- Ho3InN [Pm-3m]: r²SCAN ΔHf -1.20 eV per atom
- Tl2AlF5 [P4/mbm]: r²SCAN ΔHf -2.92 eV per atom
- TiZn [P4/mmm, No. 123]: r²SCAN ΔHf -0.26 eV per atom
- K₂LiNiH₆ [Fm3̄m, No. 225]: GGA-PBE ΔHf -0.17 eV per atom
- HgF₂ [Pnma, No. 62]: r²SCAN ΔHf -1.60 eV per atom [measured: HgF2 (Fm-3m): formation enthalpy -422.58 kJ/mol (298 K)]
- Mg [Pm3̄n, No. 223]: r²SCAN ΔHf 0.05 eV per atom
- RbSrBi [P4/nmm, No. 129]: HSE ΔHf -0.79 eV per atom
- DyIr₃B₂ [P6/mmm, No. 191]: GGA-PBE ΔHf -0.68 eV per atom
- Be₇BAs₃ [R3m, No. 160]: r²SCAN ΔHf -0.04 eV per atom
- Ac4Te5S [Pmc21]: r2SCAN+rVV10 ΔHf -2.01 eV per atom
- Rb₃LaBr₆ [R3̄c, No. 167]: r2SCAN+rVV10 ΔHf -2.10 eV per atom
- Fe₂ReCl₁₀ [C2/m, No. 12]: r2SCAN+U+rVV10 ΔHf -0.94 eV per atom
- Li3PaSe4 [I-43m]: r2SCAN+rVV10 ΔHf -1.48 eV per atom
- AcCoO₃ [R3̄c, No. 167]: r²SCAN ΔHf -2.53 eV per atom
- Ag₆Mo₁₀O₃₃ [P1̄, No. 2]: r2SCAN+rVV10 ΔHf -1.76 eV per atom
- GdTe [P6̄m2, No. 187]: r²SCAN ΔHf -1.60 eV per atom
- Ni6Fe3Se4S4 [R3m]: GGA-PBE ΔHf -0.36 eV per atom
- Cu₂Mn₃O₈ [R3m, No. 160]: r2SCAN+U ΔHf -1.48 eV per atom
- CuCrF₆ [R3̄, No. 148]: r2SCAN+U ΔHf -2.38 eV per atom
- HfZrI₄ [P2/m, No. 10]: r2SCAN+rVV10 ΔHf -0.76 eV per atom
- BaPd₂As₂ [I4/mmm, No. 139]: r²SCAN ΔHf -0.85 eV per atom
- NHCl₄ [P1̄, No. 2]: r2SCAN+rVV10 ΔHf -0.01 eV per atom
- Zr2NiAl3 [P63/mmc]: r²SCAN ΔHf -0.63 eV per atom
- Cu2SnBr3Cl3 [R3]: HSE ΔHf -0.73 eV per atom
- CsIrO₄ [Pnma, No. 62]: r²SCAN ΔHf -1.00 eV per atom
- Rb₂ScCrF₆ [I4/mmm, No. 139]: r2SCAN+U ΔHf -3.21 eV per atom
- Bi₃O₃(OH)F₂ [P1, No. 1]: r²SCAN ΔHf -1.60 eV per atom
- Ni₃(OH)₂F₄ [Pmn2₁, No. 31]: r2SCAN+U ΔHf -1.82 eV per atom
- BaLaDyMgS₅ [Cmc2₁, No. 36]: GGA-PBE ΔHf -1.99 eV per atom
- Rh₂InAl [Fm3̄m, No. 225]: r²SCAN ΔHf -0.75 eV per atom
- Pb₂AuI₇ [I2₁2₁2₁, No. 24]: GGA-PBE ΔHf -0.38 eV per atom
- C15b ZrNi₅: GGA-PBE ΔHf -0.33 eV per atom [measured: formation enthalpy -209.9 kJ/mol (powder, calorimetry)]